MgHgO2 in R-3m, at 12 GPa by MS0 -> volume 12.1 Å³ per atom
tetragonal YBiO$_2$I$_2$ in No. 99, (001) biaxial strain, ε$_∥$ = +3%, ε$_⊥$ = 0 by MACE-MPA-0+D3(BJ) (machine-learned potential) -> lowest optical phonon at the zone centre (negative if imaginary) 25.24 cm⁻¹
orthorhombic PtRh$_2$Zn in No. 65 by HSE -> volume 13.9 Å³ per atom
cubic CaMgIn$_2$ in No. 225 by SevenNet-l3i5 (machine-learned potential) -> shear modulus (Hill average) 6.56 GPa, Young's modulus (Hill average) 18.61 GPa, elastic constant C11 40.88 GPa, elastic constant C12 36.18 GPa, elastic constant C44 12.65 GPa, Poisson's ratio (Hill average) 0.418
monoclinic Ca$_3$Sn$_2$PbSe$_6$ in No. 12 by GGA-PBEsol -> shear modulus (Hill average) 29.63 GPa, Young's modulus (Hill average) 75.11 GPa, Poisson's ratio (Hill average) 0.267, longitudinal speed of sound in a polycrystal 4.132 km/s, transverse speed of sound in a polycrystal 2.329 km/s, elastic Debye temperature 259.4 K
Co2NbSi2 in I4/mmm, +2.4% biaxial strain in the (100) plane, other dimensions held by HSE -> calculated band gap 0.00 eV
rhombohedral Ni$_4$Au in No. 166, at 4 gigapascals by GGA-PBEsol (remark: without LO-TO splitting) -> highest zone-center phonon 305 cm⁻¹
orthorhombic TaNb$_4$Mo in No. 65, [100] axis strained uniaxially by +1% by PET-OMAD-S (machine-learned potential) -> lowest optical phonon at the zone centre (negative if imaginary) 107.8 cm⁻¹
GaAlO3 in R32 by HSE -> calculated band gap 6.03 eV; vs measured: GaAlO3 (alloy, R-3c): band gap = 6.45 eV (film, XPS energy-loss onset)
tetragonal AgCd$_2$BO$_4$ in No. 121, at the lattice parameters of AgZn$_2$BO$_4$ by GGA-PBEsol (remark: without LO-TO splitting) -> highest zone-center phonon 1053 cm⁻¹
CaY2P in R-3m by r²SCAN -> resistivity times mean free path, ρλ (in the basal plane) 20.60 10⁻¹⁶ Ω m², resistivity times mean free path, ρλ (along c) 55.03 10⁻¹⁶ Ω m²
monoclinic Ba$_5$Te$_3$SSe in No. 8 by HSE -> lowest optical phonon at the zone centre (negative if imaginary) 45.16 cm⁻¹
tetragonal PdAuAgIn in No. 119 by optB86b-vdW (remark: doubtful: it includes the strain energy of another functional's geometry) -> formation energy -0.26 eV per atom
monoclinic Cu$_2$Ni$_2$AgAuIn$_4$ in No. 8 by SCAN+rVV10 -> density of states within about 0.4 eV of the Fermi level 0.402 states/eV per atom
CaSiO2S in P4mm by GGA-PBEsol -> electron effective mass 0.31 electron masses
hexagonal Ag$_5$Se in No. 189 by GGA-PBEsol -> density of states within about 0.2 eV of the Fermi level 0.159 states/eV per atom, Drude plasma energy (mean over directions) 3.904 eV, Drude plasma energy (in the basal plane) 3.233 eV, Drude plasma energy (along c) 4.981 eV, resistivity times mean free path, ρλ (mean over directions) 26.32 10⁻¹⁶ Ω m², resistivity times mean free path, ρλ (in the basal plane) 37.87 10⁻¹⁶ Ω m²